Simulation summary

With PET-OMat-S (machine-learned potential), we obtain for LiIrS₂ (space group P-3m1, no. 164) (remark: without LO-TO splitting) a highest zone-center phonon of 341 cm⁻¹.

Calculations on ZrSi₄C₂Ge₃ (space group Imm2, no. 44) with HSE06 (remark: without LO-TO splitting) yield a highest zone-center phonon of 816 cm⁻¹.

When CdIn2Te4 (I-42m) is measured, the highest zone-centre phonon is 169 cm⁻¹ (infrared reflectivity). Calculations on cadmium indium telluride (space group I4/m, no. 87) with HSE06 (remark: without LO-TO splitting) yield a highest zone-center phonon of 189 cm⁻¹.

With optB88-vdW, we obtain for AuI (space group C2/m) (remark: without LO-TO splitting) a highest zone-center phonon of 167 cm⁻¹.

With HSE06, we obtain for RuCoNiAl₃ (space group P4mm, no. 99) (+2% biaxial strain in (110), no Poisson relaxation) (remark: without LO-TO splitting) a highest zone-center phonon of 387 cm⁻¹.

Calculations on CoPt₂Ni (space group P2/m, no. 10) (-1.2% biaxial strain parallel to (001)) with SevenNet-l3i5 (machine-learned potential) (remark: without LO-TO splitting) yield a highest zone-center phonon of 284 cm⁻¹.

As measured, SiO2 (rutile (stishovite), P42/mnm) at ambient pressure has a highest zone-centre phonon of 967 cm⁻¹ (Raman scattering). Calculations on silicon(IV) oxide (space group Ibam, no. 72) (under an applied pressure of 6 GPa) with PET-MAD-S 1.6+D3(BJ) (machine-learned potential) (remark: without LO-TO splitting) yield a highest zone-center phonon of 1066 cm⁻¹.

With PBEsol, we obtain for CaHfPt₂ (space group P4/mmm, no. 123) (remark: without LO-TO splitting) a highest zone-center phonon of 204 cm⁻¹.